{"compound": "Cd3LaP3", "space_group": "#194", "method": "r2SCAN+rVV10", "average volume per atom [Å³/atom]": 24.1}
{"compound": "BiZr", "space_group": "#63", "method": "r2SCAN", "average volume per atom [Å³/atom]": 25.4, "observed": "volume = 24.80 Å³/atom (293 K, diffraction)"}
{"compound": "Ir2Si", "space_group": "#225", "method": "r2SCAN", "ρ [g/cc]": 15.52, "cohesive energy [eV per atom]": 6.84, "density of states at the Fermi energy [per eV per atom]": 0.785, "observed": "Ir2Si (Pnma): density = 17.066 g/cm³ (X-ray)"}
{"compound": "AlP:Be (10% InP, [Be] = 10^19.34 cm⁻³, growth temperature 1000 °C, anion share 0.7)", "method": "Our DFT code (r2SCAN)", "log₁₀(p/cm⁻³)": 19.18, "acceptor level measured from the valence-band edge [eV]": 0.0770, "log10 of the number of compensating elementary charges per cm³": 17.91, "thermodynamic supersaturation [eV]": -0.000493}
{"compound": "MgPd2Sb", "space_group": "Fm-3m", "system": "(110) surface", "method": "the study of adsorption in BEEF-vdW (on RPBE's structures)", "BEEF-vdW ensemble uncertainty in the O adsorption energy [eV]": 0.42, "BEEF-vdW ensemble spread in ΔE_ads(CO) [eV]": 0.13, "BEEF-vdW ensemble uncertainty in the adsorption energy difference between O and CO [eV]": 0.38}
{"compound": "InPt5P(001)", "space_group": "#123", "method": "r2SCAN", "surface energy γ [J/m2]": 1.40}
{"compound": "ZnTe doped to 10^18.9 atoms/cm³ with phosphorus and to 10^19.5 atoms/cm³ with sulfur (grown at 1000 °C, anion share 0.3)", "method": "VASP (PBEsol with hybrid band edges)", "log₁₀(p/cm⁻³)": 18.89, "log10 of the number of compensating elementary charges per cm³": 17.02, "log10 dopant solubility [cm^-3]": 19.32, "thermodynamic supersaturation [eV]": -0.211}
{"compound": "SiC: 4H-SiC with 3 C removed, structure a7c128", "method": "r2SCAN", "relative energy (starting structure = 0) [eV]": -0.55}
{"compound": "In3BrCl2", "space_group": "#8", "method": "r2SCAN", "average volume per atom [Å³/atom]": 32.8}
{"compound": "SrCrO4", "space_group": "P21/m", "system": "no spin", "method": "r2SCAN+rVV10", "average volume per atom [Å³/atom]": 14.3, "observed": "SrCrO4 (P21/c): volume = 14.26 Å³/atom (diffraction)"}
{"compound": "Pt/Re/Ru(0001) (ε = +1.5%, T = 220 °C)", "method": "Our DFT code (PBE)", "d-band center εd [eV]": -3.00, "minimum exchange energy with the second layer [eV]": 1.21, "CO adsorption energy E_ads [eV]": -1.17, "M–CO stretching frequency of atop CO [cm^-1]": 438, "ν_C–O (on-top CO) [cm^-1]": 2060}
{"compound": "Ba2GaSbO6", "space_group": "Fm-3m", "method": "r2SCAN+rVV10", "heat of formation [eV per atom]": -2.51}